PtSe in P42/m / GFN1-xTB (tight binding) / atomic volume: 19.8 Å3/atom
MnNi3Ga2 in P-3m1 / DFT-PBEsol / atomic volume: 11.7 Å3/atom
Ni5Ru3 in Amm2 / DFT-PBEsol / atomic volume: 11.5 Å3/atom
Al4SnGeTe2 in I-4 / MACE-MPA-0 (machine-learned potential) / atomic volume: 28.9 Å3/atom
NiCu6 in P-1 / r2SCAN+rVV10 / atomic volume: 11.1 Å3/atom
Sr4Ir2CdIn3 in Cm / DFT-r2SCAN / atomic volume: 28.8 Å3/atom
ScAlN2 in Pmc21 / PET-OMAD-S (machine-learned potential) / atomic volume: 11.6 Å3/atom
InAl3P3Sb in R3m / PET-OMAD-S (machine-learned potential) / atomic volume: 23.6 Å3/atom
GeP in R-3m / r2SCAN+D3(BJ) / atomic volume: 21.7 Å3/atom [expt.: GeP (C2/m): volume = 20.75 Å³/atom (90 K, diffraction)]
Ba3CaTeSe3 in Amm2 / DFT-HSE06 / atomic volume: 35.5 Å3/atom
TiTaMo2 in P4mm / PET-OMat-S (machine-learned potential) / atomic volume: 16.5 Å3/atom
Ba3CaMg2 in P4/mmm / r2SCAN+SOC / atomic volume: 46.3 Å3/atom
K2ScInO4 in P2/m / DFT-PBEsol / atomic volume: 14.0 Å3/atom
Ba8AuIn2 in C2/m / DFT-r2SCAN / atomic volume: 44.9 Å3/atom
BaMg2As2 in I4/mmm / DFT-r2SCAN / atomic volume: 25.9 Å3/atom
TiRhCu in I4mm / DFT-r2SCAN / atomic volume: 13.8 Å3/atom